Compound; Symmetry; Case; Functional; Result; observed
nickel tantalate; P42/mnm; -; vdW-DF2; volume 12.2 Å³ per atom; volume 11.33 Å³/atom (diffraction)
Cs3Bi2I6Cl3; P-3m1; -; vdW-DF-cx; energy of formation -1.20 eV per atom; -
α-manganese(II) molybdate; -; -; BLYP; energy of formation -2.03 eV per atom; formation enthalpy -284.8 kcal/mol (298 K, solution calorimetry)
tetragonal barium molybdate(VI); -; r²SCAN-relaxed geometry; diffusion Monte Carlo; cohesive energy 5.71 eV per atom; -